First-principles data

As measured, unstrained AlN (wurtzite, P63mc) has a = 3.112 Å and a density of 3.26 g/cm³ (300 K). r²SCAN gives AlN (+1% [0001] uniaxial strain) a lattice constant a of 3.101 Å, a lattice constant c of 5.029 Å, a density of 3.250 g/cm³, a mean distance to the nearest neighbour of 1.890 Å, a shortest distance from N to its first shell of neighbours of 1.890 Å and a longest distance from N to its first shell of neighbours of 1.909 Å. r²SCAN gives ordered ZnSe0.5Te0.5 (R3m, No. 160) (+1% biaxial strain parallel to (0001)) a lattice constant a of 4.211 Å, a lattice constant c of 20.29 Å, a density of 5.392 g/cm³, a mean distance to the nearest neighbour of 2.513 Å, a shortest distance from Te to its first shell of neighbours of 2.608 Å and a longest distance from Te to its first shell of neighbours of 2.643 Å. r²SCAN gives Ga2BN2P (Imm2, No. 44) (+2% [001] uniaxial strain) a lattice constant a of 3.191 Å, a lattice constant b of 9.262 Å, a lattice constant c of 4.766 Å, a density of 4.933 g/cm³, a mean distance to the nearest neighbour of 1.793 Å and a shortest distance from P to its first shell of neighbours of 1.995 Å. r²SCAN predicts that TaPt (Pmma, No. 51) (-1% [001] uniaxial strain) has a lattice constant a of 4.662 Å, a lattice constant b of 2.794 Å, a lattice constant c of 4.950 Å, a density of 19.37 g/cm³, a mean distance to the nearest neighbour of 2.794 Å and a shortest distance from Ta to its first shell of neighbours of 2.794 Å. In experiments on CsTe (Pbam), a = 11.629, b = 6.128, c = 4.96 Å (Rietveld refinement of powder diffraction data, on the paper's own axes). r²SCAN gives CsTe (Pbam) a lattice constant a of 6.206 Å, a lattice constant b of 11.72 Å, a lattice constant c of 5.053 Å, a density of 4.708 g/cm³, a mean distance to the nearest neighbour of 3.322 Å and a mean distance from Cs to its 11 nearest neighbours of 4.000 Å. r²SCAN predicts that In2GaP3 (P3m1) (-1.5% biaxial strain in the (0001) plane) has a lattice constant a of 4.007 Å, a lattice constant c of 10.08 Å, a density of 4.648 g/cm³, a mean distance to the nearest neighbour of 2.440 Å, a shortest distance from Ga to its first shell of neighbours of 2.353 Å and a longest distance from Ga to its first shell of neighbours of 2.427 Å. r²SCAN predicts that Pd2AgGa (P4/mmm, No. 123) has a lattice constant a of 2.927 Å, a lattice constant c of 7.095 Å, a density of 10.66 g/cm³ and a mean distance to the nearest neighbour of 2.659 Å. r²SCAN predicts that ordered Mg0.75Zn0.25Se (Amm2, No. 38) has a lattice constant a of 4.201 Å, a lattice constant b of 10.14 Å, a lattice constant c of 9.958 Å, a density of 3.556 g/cm³, a mean distance to the nearest neighbour of 2.513 Å and a shortest distance from Se to its first shell of neighbours of 2.478 Å. r²SCAN gives TaNb5C3 (R3) a lattice constant a of 5.421 Å, a lattice constant c of 14.92 Å, a density of 8.938 g/cm³ and a mean distance to the nearest neighbour of 2.191 Å. HSE06 predicts that Tl3In2Cl2Br3 (Cm, No. 8) (-2.4% biaxial strain parallel to (001)) has a lattice constant a of 15.20 Å, a lattice constant b of 4.583 Å, a lattice constant c of 11.83 Å, a density of 5.362 g/cm³, a mean distance to the nearest neighbour of 3.256 Å and a shortest distance from In to its first shell of neighbours of 3.202 Å. r2SCAN+D3(BJ) gives NbSnS2Se2 (P-3m1, No. 164) (-2.4% biaxial strain parallel to (0001)) a lattice constant a of 3.497 Å, a lattice constant c of 12.30 Å, a density of 5.528 g/cm³, a mean distance to the nearest neighbour of 2.563 Å, a shortest distance from Nb to its first shell of neighbours of 2.599 Å and a longest distance from Nb to its first shell of neighbours of 2.599 Å. In experiments on unstrained Cu2SnS3 (cubic, F-43m), the density is 4.68 g/cm³ (directly measured). r²SCAN predicts that Cu2SnS3 (Imm2, No. 44) (+2% biaxial strain parallel to (001)) has a lattice constant a of 3.954 Å, a lattice constant b of 11.72 Å, a lattice constant c of 5.245 Å, a density of 4.673 g/cm³, a mean distance to the nearest neighbour of 2.329 Å and a shortest distance from S to its first shell of neighbours of 2.299 Å. Measurements on YTlTe2 (α-NaFeO2 type, R-3m) find a density of 6.49 g/cm³ (X-ray density). PBEsol predicts that YTlTe2 (C2/m, No. 12) has a lattice constant a of 7.548 Å, a lattice constant b of 4.364 Å, a lattice constant c of 8.391 Å, a density of 6.910 g/cm³, a mean distance to the nearest neighbour of 3.143 Å and a mean distance from Te to its 6 nearest neighbours of 3.222 Å. r²SCAN gives ordered Mg0.2Zn0.8Se0.2Te0.8 (R3m, No. 160) a lattice constant a of 4.305 Å, a lattice constant c of 52.99 Å, a density of 5.127 g/cm³, a mean distance to the nearest neighbour of 2.606 Å, a shortest distance from Te to its first shell of neighbours of 2.640 Å and a longest distance from Te to its first shell of neighbours of 2.796 Å. r²SCAN predicts that ordered Ba0.5Ca0.5MgIn (P-3m1, No. 164) has a lattice constant a of 5.099 Å, a lattice constant c of 8.343 Å, a density of 4.027 g/cm³ and a mean distance to the nearest neighbour of 3.158 Å. PBEsol gives ZrPd2Si2 (I4/mmm, No. 139) a lattice constant a of 3.906 Å, a lattice constant c of 10.20 Å, a density of 7.691 g/cm³ and a mean distance to the nearest neighbour of 2.470 Å. Experimentally, unstrained MgTiO3 (geikielite, R-3) has a = 5.054, c = 13.905 Å (powder, 298 K, after cooling from 890 C, X-ray diffraction). Experimentally, unstrained MgTiO3 (rhombohedral, R-3) has a density of 3.84 g/cm³. r²SCAN gives ilmenite-type MgTiO3 (-3% [0001] uniaxial strain) a lattice constant a of 5.085 Å, a lattice constant c of 13.45 Å, a density of 3.975 g/cm³, a mean distance to the nearest neighbour of 1.904 Å, a shortest distance from Mg to its first shell of neighbours of 2.030 Å and a longest distance from Mg to its first shell of neighbours of 2.131 Å. As measured, Fe3Si (Fm-3m) has a = 5.67 Å (gupeiite) and a density of 7.23 g/cm³ (cubic). r²SCAN gives Fe3Si (Fm-3m, No. 225) a lattice constant a of 5.624 Å, a density of 7.305 g/cm³ and a mean distance to the nearest neighbour of 2.435 Å. r²SCAN gives ordered Hf0.5Zr0.5SiO4 (I-4, No. 82) (-2.4% biaxial strain parallel to (001)) a lattice constant a of 4.616 Å, a lattice constant c of 10.74 Å, a density of 6.585 g/cm³, a mean distance to the nearest neighbour of 1.711 Å, a shortest distance from Zr to its first shell of neighbours of 2.101 Å and a longest distance from Zr to its first shell of neighbours of 2.290 Å. r²SCAN predicts that Zr2MnRh (P4/mmm, No. 123) has a lattice constant a of 3.224 Å, a lattice constant c of 6.449 Å, a density of 8.428 g/cm³, a mean distance to the nearest neighbour of 2.773 Å and a mean distance from Mn to its 8 nearest neighbours of 2.753 Å. r²SCAN gives Ba2CaTaO6 (C2/m, No. 12) a lattice constant a of 10.40 Å, a lattice constant b of 5.999 Å, a lattice constant c of 6.039 Å, a density of 6.391 g/cm³, a mean distance to the nearest neighbour of 2.170 Å and a β of the conventional cell of 125.4 °. r²SCAN gives ordered Cd0.5Hg0.5Se (Cm, No. 8) a lattice constant a of 14.45 Å, a lattice constant b of 4.360 Å, a lattice constant c of 7.532 Å, a density of 6.697 g/cm³, a mean distance to the nearest neighbour of 2.660 Å and a β of the conventional cell of 100.1 °. r²SCAN predicts that TaNiSi (F-43m) (at 20 GPa) has a lattice constant a of 5.476 Å, a density of 10.83 g/cm³, a mean distance to the nearest neighbour of 2.371 Å, a shortest distance from Ta to its first shell of neighbours of 2.371 Å, a longest distance from Ta to its first shell of neighbours of 2.371 Å and a change in volume of -7.964 %. r²SCAN predicts that CaIrPtO6 (P312, No. 149) has a lattice constant a of 5.212 Å, a lattice constant c of 4.940 Å, a density of 7.476 g/cm³ and a mean distance to the nearest neighbour of 1.994 Å.